Simulation summary

Task: estimate the PBE+D3(BJ) result for MgGeN2 (No. 156) (+0.5% equibiaxial strain in (0001)).
Answer: volume 12.1 Å^3/atom

In the lab, TlI (Pm-3m) shows a volume of 36.99 Å³/atom (diffraction).
Task: estimate the rev-vdW-DF2 result for CsCl-type TlI (Pm-3m).
Answer: volume 37.1 Å^3/atom